DFT results

Crystal; Symmetry; System; measured; Theory; Remark; Result
MnV2O4; Fd-3m; -; -; SCAN; -; calculated band gap 0.44 eV
perovskite barium zirconium sulfide; -; -; a = 7.064, b = 9.984, c = 7.022 Å (powder X-ray diffraction, on the paper's own axes); revPBE; -; "lattice constant a 7.211 Å; lattice constant b 10.098 Å; lattice constant c 7.087 Å"
NaCl-type calcium selenide; -; -; refractive index = 2.274 (B1, at 589 nm); DFT-HSE06; of the electrons alone, at long wavelengths; "refractive index 2.23; birefringence 0.000"
marcasite-type osmium diphosphide; Pnnm; -; volume = 14.45 Å³/atom (120 K, diffraction); r2SCAN0; -; volume 14.5 Å³ per atom
perovskite KZnF3; Pm-3m; -; refractive index = 1.53 (at 589 nm); r2SCAN0; of the electrons alone, at long wavelengths; "refractive index 1.46; birefringence 0.000"
orthoferrite SmFeO₃; Pnma; -; volume = 11.63 Å³/atom (diffraction); rVV10; -; volume 12.0 Å³ per atom
manganese bismuth telluride; R3̄m; -; -; rVV10; -; "isotropic shear modulus 17.8 GPa; isotropic Young's modulus 45.6 GPa; isotropic Poisson's ratio 0.284; elastic constant C11 63.4 GPa; elastic constant C12 24.9 GPa; elastic constant C13 25.0 GPa"
Bi4Si3O12; I-43d; -; -; B3LYP; -; "elastic constant C33 119 GPa; elastic constant C44 49.8 GPa; elastic constant C66 49.8 GPa"
ferroelectric lithium tantalate; R3c; r2SCAN-optimized structure; band gap = 4.5 eV (UV absorption edge); evGW0; -; calculated band gap 6.18 eV
PbCl2-type stannous chloride; -; -; volume = 26.49 Å³/atom (diffraction); optB88-vdW; -; volume 26.4 Å³ per atom
iron oxychloride; Pmmn; -; -; vdW-DF2; -; calculated least direct gap 0.33 eV
B11 TiAg; -; -; TiAg (P4/mmm): volume = 17.17 Å³/atom (diffraction); r2SCAN0; -; volume 17.1 Å³ per atom
LaAu₂Ge₂; I4/mmm; -; -; BEEF-vdW; -; "longitudinal speed of sound 3.42 km/s; transverse speed of sound 1.73 km/s; Debye temperature 205 K"
LTB; I4₁cd; -; C33 = 55.4 GPa (tetragonal), C44 = 55 GPa (single crystal), C66 = 46 GPa (single crystal); r2SCAN+D3; -; "elastic constant C33 49.3 GPa; elastic constant C44 58.3 GPa; elastic constant C66 57.6 GPa"
strontium nitrate; Pa3̄; -; C44 = 15.9 GPa (293 K, ultrasonic); PBE0; -; "elastic constant C33 41.2 GPa; elastic constant C44 15.1 GPa; elastic constant C66 15.1 GPa"
CdI2-type MgI2; P-3m1; -; formation enthalpy = -86 kcal/mol, or -1.24 eV/atom (298 K); OFR2; -; formation energy -1.12 eV per atom